Calculated properties

monoclinic Ga2YN3 (P21/m) was studied in r2SCAN meta-GGA, where its directionally averaged hole effective mass (harmonic mean) equals 0.850 m_e.
Within DFT (PBEsol), CaCoSi2O6 (C2/c) (+1% uniaxial strain along [010]) is found to have a largest local spin magnetic moment μ_spin of 2.606 μB, a strain-induced change in total energy of 0.338 meV/atom and a tension-positive uniaxial stress of 1.242 GPa. When CaCoSi2O6 (C2/c) is measured, the ordered moment is 3.3 μB (for Co, give or take 0.15, by neutron diffraction, on a powder).
rhombohedral Al3YO6 (R3) (-2.4% uniaxial deformation along [0001]) was studied in DFT-LDA, where its frequency of the lowest Γ-point optical mode (negative values denote imaginary frequencies) equals 162.7 1/cm.
TaCrCN (Pmm2) (at 4 GPa) was studied in r2SCAN meta-GGA (remark: doubtful), where its density of states within about 0.2 eV of the Fermi energy equals 0.161 states/eV per atom and its ⟨vF⟩ equals 3.051 10⁵ m/s.
ceria (CeO2) (Fm-3m) was studied in DFT-LDA, where its calculated Eg (direct) equals 2.069 eV. Measurements on it find a smallest direct gap of 3.37 eV (fluorite, powder, diffuse reflectance).
Within HSE06 hybrid DFT, orthorhombic AlGa2In2Sb5 (Imm2) (+3% (001) biaxial strain) (remark: doubtful: the step to a band edge, which was taken from another method's bands, may not hold here) is found to have a calculated band-gap energy of 0.00 eV.
SbB3P4 (Amm2) was studied in DFT-LDA, where its density of states within about 0.4 eV of the Fermi energy equals 0.267 states/eV per atom.
trigonal ZnCdMgO3 (P3m1) (-2% (0001) biaxial strain) was studied in DFT-LDA, where its calculated band-gap energy equals 1.08 eV.